{"formula": "ordered Mg0.5Hg0.5S", "sg": "R3m", "case": "-0.8% uniaxial strain parallel to [11-20]", "xc": "PBE+D3", "lowest optical phonon frequency at Γ (imaginary shown as negative) [cm^-1]": 47.29}
{"formula": "FeRu", "sg": "Pm-3m", "xc": "PET-OMat-S (machine-learned potential)", "remark": "without LO-TO splitting", "highest optical phonon frequency at Γ [cm^-1]": 201}
{"formula": "WN", "sg": "P63mc", "xc": "PW91", "mean atomic volume [Å^3/atom]": 12, "measured": "WN (P-6m2): volume = 10.23 Å³/atom (diffraction)"}
{"formula": "Mo4AlSe8", "sg": "F-43m", "case": "started as Imm2", "xc": "PET-OMat-S (machine-learned potential)", "remark": "doubtful: the cell's symmetry or starting geometry may have kept it from a lower structure", "heat of formation [eV/atom]": -0.6}
{"formula": "Co4HfNbSi4", "sg": "Cmmm", "xc": "PET-OMat-S (machine-learned potential)", "heat of formation [eV/atom]": -0.7}
{"formula": "Pb3Ge5", "sg": "Pm", "xc": "r2SCAN", "mean atomic volume [Å^3/atom]": 30}
{"formula": "Pb2SnTiO6", "sg": "P4mm", "xc": "MACE-MPA-0 (machine-learned potential)", "mean atomic volume [Å^3/atom]": 14}
{"formula": "Ca2FeCoO6", "sg": "Fm-3m", "case": "at the lattice parameters of Sr2FeCoO6", "xc": "r2SCAN", "near-Fermi-level density of states (DOS, window half-width ≈ 0.2 eV) [states/eV per atom]": 0.415, "spin polarization near the Fermi level [%]": -65.57, "highest spin moment of any atom [μ_B]": 3.049}
{"formula": "PtNiSi4", "sg": "R-3m", "xc": "PBEsol", "theoretical band gap [eV]": 0.0}
{"formula": "SnGe5Si10", "sg": "P1", "case": "-3.6% uniaxial strain along [010]", "xc": "PBEsol", "strain energy [meV atom⁻¹]": 12.97, "uniaxial tensile stress (negative in compression) [GPa]": -5.328}
{"formula": "Mg2SnBr6", "case": "freestanding sheet", "xc": "HSE06", "ionisation energy [eV]": 7.0}
{"formula": "TiPtPd2Si4", "sg": "Pm", "xc": "PBE", "near-Fermi-level density of states (DOS, window half-width ≈ 0.2 eV) [states/eV per atom]": 0.546}
{"formula": "LiBiTi2O6", "sg": "Pmm2", "case": "-1.2% uniaxial strain parallel to [100]", "xc": "SevenNet-0 (machine-learned potential)", "mean atomic volume [Å^3/atom]": 14}
{"formula": "Ti", "sg": "Im-3m", "xc": "PBE", "near-Fermi-level density of states (DOS, window half-width ≈ 0.2 eV) [states/eV per atom]": 2.304, "average vF [10⁵ m/s]": 2.971}
{"formula": "GePbCSn", "sg": "R3m", "xc": "rev-vdW-DF2", "near-Fermi-level density of states (DOS, window half-width ≈ 0.2 eV) [states/eV per atom]": 0.211, "average vF [10⁵ m/s]": 4.946}
{"formula": "Al3NiN", "sg": "Pm-3m", "xc": "r2SCAN", "near-Fermi-level density of states (DOS, window half-width ≈ 0.2 eV) [states/eV per atom]": 0.241}